First-principles data

compound; symmetry; case; theory; remark; result; experimental value
SnZnBeSiP4; I-4, #82; same cell size and shape as BeCdSnSiP4; HISS; -; computed smallest direct gap 2.418 eV; -
Sb4Se4BrCl3; P3m1, #156; -; r2SCAN+D3(BJ); -; computed smallest direct gap 1.145 eV; -
KNaSnF6; P312; -; HSE06; -; "computed smallest direct gap 8.006 eV; shear modulus (Hill average) 10.81 GPa; Young's modulus (Hill average) 27.82 GPa; elastic constant C11 45.02 GPa; elastic constant C12 21.63 GPa; elastic constant C13 13.56 GPa"; -
PbGe3Se2Te2; Cm, #8; -; PBEsol; -; computed smallest direct gap 0.407 eV; -
RhAgZnH6; F-43m, #216; -; optB88-vdW; -; computed smallest direct gap 2.047 eV; -
chalcopyrite SnZnP2; I-42d, #122; uniaxial strain ∥ [110]: -1.5%; HSE06; -; computed smallest direct gap 1.640 eV; unstrained SnZnP2 (I-42d): band gap 1.62 eV
Zn3S2Te; I-4m2, #119; +3.6% biaxial strain parallel to (001); r2SCAN; -; computed smallest direct gap 1.776 eV; -
ZrAg3NaSe4; P-43m, #215; -2% biaxial strain parallel to (111); M08-HX; -; computed smallest direct gap 4.930 eV; -
SnHgCuNaS4; I-4, #82; same cell size and shape as AgCuHgSnS4; PBEsol; -; computed smallest direct gap 0.289 eV; -
Mg2PN3; Cmc21; -1% biaxial strain in the (100) plane; PBEsol; -; computed smallest direct gap 4.337 eV; -
MoW3S2Se6; P3m1, #156; +1.5% biaxial strain parallel to (0001); r2SCAN+D3(BJ); -; computed smallest direct gap 0.615 eV; -
Bi4Cu2Mg2Ba3; P-3m1, #164; -; r2SCAN; -; computed smallest direct gap 0.166 eV; -
PdNa2H6; Fm-3m, #225; uniaxial strain ∥ [001]: +2%; LDA; -; computed smallest direct gap 3.485 eV; -
LaSrPSe; R3m, #160; +1.6% (0001) biaxial strain, out-of-plane dimension fixed; revM06; -; computed smallest direct gap 3.364 eV; -
Cd2KCsAs2; P4mm, #99; same cell size and shape as RbKCd2As2; HSE06; -; computed smallest direct gap 1.120 eV; -
GeS2; P2_1/c, #14; same cell size and shape as SiS2; r2SCAN+D3(BJ); -; computed smallest direct gap 2.720 eV; -
InScRbCsO4; P2/m, #10; -; DD-RSH-CAM; -; computed smallest direct gap 5.759 eV; -
ordered Si0.5Ge0.25Sn0.25; R3m, #160; at 8 GPa; HSE06; doubtful; computed smallest direct gap 0.815 eV; -
Cd4HgSTe4; R3m, #160; -; HSE06; -; computed smallest direct gap 0.716 eV; -
Ca2SrO3; P-3m1, #164; at 3 GPa; HSE06; -; computed smallest direct gap 5.252 eV; -
IrN2; P21/c; +1.2% biaxial strain in the (010) plane; HISS; -; "computed smallest direct gap 2.161 eV; energy relative to the unstrained cell 8.484 meV/atom; mean in-plane stress, positive in tension 12.39 GPa"; -
Ti2HfSiO8; Imm2, #44; -; LDA; -; computed smallest direct gap 1.657 eV; -
thortveitite-type Lu2Si2O7; -; -; optB88-vdW; -; computed smallest direct gap 4.737 eV; optical gap 7.15 eV (10 K, exciton peak in synchrotron VUV luminescence excitation)
Ag2Cs3Cl2Br3; I4/mmm, #139; uniaxial strain ∥ [110]: +2%; HSE06; -; computed smallest direct gap 3.876 eV; -
CdBeO2; I-42d, #122; at 12 GPa; DD-r2SCANH; -; computed smallest direct gap 4.203 eV; -
Al2GaN3; Imm2, #44; +2% biaxial strain parallel to (001); GLLB-SC; -; computed smallest direct gap 4.931 eV; Al2GaN3 (alloy, P63mc): band gap 4.87 eV (film, optical transmittance and reflectance)
IrLiSe2; P-3m1, #164; -; PBEsol; -; computed smallest direct gap 0.792 eV; -
NaSe; C2/m; on the lattice of NaS; LDA; -; computed smallest direct gap 0.587 eV; -
ordered Ge0.5Si0.5S2; I-4, #82; -; PBEsol; -; computed smallest direct gap 2.571 eV; -
AlP; P4_2/mnm, #136; -; HSE06; -; computed smallest direct gap 2.598 eV; AlP (cubic, F-43m): smallest direct gap 3.6 eV (4.2 K, at Γ point)
CsLaSeTe; R3m; -; mBJ; -; computed smallest direct gap 2.434 eV; -
Al2GaYN4; Pmm2, #25; uniaxial strain ∥ [010]: +1.2%; HSE06; -; "computed smallest direct gap 3.647 eV; energy relative to the unstrained cell 0.735 meV/atom; uniaxial stress, positive in tension 1.569 GPa"; -